DFT results

With DFT-PBEsol, we obtain for Cu2ZnGeTe4 (I-42m) an atomic volume of 26.6 Å³/atom. Calculations on Sn3CdO4 (No. 25) with DFT (r2SCAN) (remark: doubtful) yield an average DOS within approximately ±0.2 eV of the Fermi level of 0.044 states/eV per atom. With DFT-PBE, we obtain for GaHgSe2 (No. 121) (remark: doubtful: the gap is so narrow that the bands may be inverted) a reciprocal of the direction-averaged inverse hole effective mass of 0.439 mₑ. With DFT-PBE, we obtain for B1 sodium fluoride (+2% uniaxial strain along [110], other dimensions held) a theoretical minimum direct energy gap of 5.989 eV. Experimentally, unstrained NaF (Fm-3m) has a band gap of 11.5 eV. With DFT-PBE, we obtain for GaRu3 (No. 194) (remark: doubtful: the average over energy may be far from the value at the Fermi level itself, and can even change the other way) an average DOS within approximately ±0.2 eV of the Fermi level of 1.368 states/eV per atom. With r²SCAN+rVV10, we obtain for In2ClI (Amm2) a reciprocal of the direction-averaged inverse hole effective mass of 0.300 mₑ. With PET-OMat-S+D3(BJ) (machine-learned potential), we obtain for tantalum(V) fluoride (No. 87) a bulk modulus K of 24 GPa. Calculations on ZrHfSr2S2O4 (No. 87) with DFT (LDA) yield a unit cell dimension a of 5.718 Å, a unit-cell edge length c of 9.997 Å, a density of 5.823 g/cc and an average distance from each atom to its closest neighbor of 2.306 Å. With optB88-vdW, we obtain for wurtzite ZnSe (P63mc) (+2% biaxial strain in the (0001) plane) an E_strain of 7.053 meV/atom and a mean in-plane stress σ∥ (positive = tensile) of 2.214 GPa. With rev-vdW-DF2, we obtain for PbGeF2I2 (R-3m) an atomic volume of 25.7 Å³/atom. With SevenNet-l3i5 (machine-learned potential), we obtain for NbTiO4 (No. 31) an E_f of -2.71 eV atom⁻¹. Calculations on Hf3TiNb2N6 (P-3m1) (+1.5% biaxial strain in the (0001) plane) with LAK yield an average DOS within approximately ±0.4 eV of the Fermi level of 0.352 states/eV per atom. Calculations on ordered Mg0.5Zn0.5O (No. 123) (-1.5% biaxial strain in the (001) plane) with PET-OMat-S+D3(BJ) (machine-learned potential) yield an E_strain of 4.222 meV/atom and a mean in-plane stress σ∥ (positive = tensile) of -4.865 GPa. Calculations on Ni9Fe2Mn (No. 164) (-1.5% biaxial strain in the (0001) plane) with SevenNet-l3i5 (machine-learned potential) yield an atomic volume of 10.9 Å³/atom. Calculations on HfTiGe2Si2 (F222) with DFT-PBEsol yield an average DOS within approximately ±0.2 eV of the Fermi level of 0.340 states/eV per atom. Calculations on Ge5Si11 (Pm) with DFT (r2SCAN) yield a theoretical VBM–CBM gap of 0.43 eV. With vdW-DF-cx, we obtain for beta-trisilicon tetranitride (No. 176) (started as P63/m) a relative energy E_rel (reference: I-43d structure) of -59.83 meV/atom. With DFT-PBE, we obtain for Ni7PtCo2Fe2 (No. 25) an E_f of -0.06 eV atom⁻¹. Calculations on silver(I) sulfide (No. 224) with DFT (r2SCAN) yield an atomic volume of 26.2 Å³/atom. Experiment gives Ag2S (P21/c) a volume of 17.97 Å³/atom (diffraction). Calculations on VFe2Al (Fm-3m) with DFT (LDA) yield an average DOS within approximately ±0.2 eV of the Fermi level of 0.112 states/eV per atom. With DFT-PBE, we obtain for a sheet of SnS (on the lattice of SnSe) (remark: doubtful: a control may not isolate what it is meant to, or may not be quite as described) an effective mass of electrons of 0.25 mₑ. Calculations on AgAuSn (I4/mmm) with DFT (r2SCAN) yield an average DOS within approximately ±0.2 eV of the Fermi level of 0.336 states/eV per atom. Calculations on α-calcium difluoride (+2% biaxial strain in the (001) plane, other dimensions held) with SevenNet-0+D3(BJ) (machine-learned potential) yield an E_strain of 6.148 meV/atom and a mean in-plane stress σ∥ (positive = tensile) of 3.515 GPa. With PET-MAD-S 1.6 (machine-learned potential), we obtain for BaGa2H2 (P-3m1) a lowest ω_opt(Γ) (< 0 if imaginary) of 98.66 1/cm.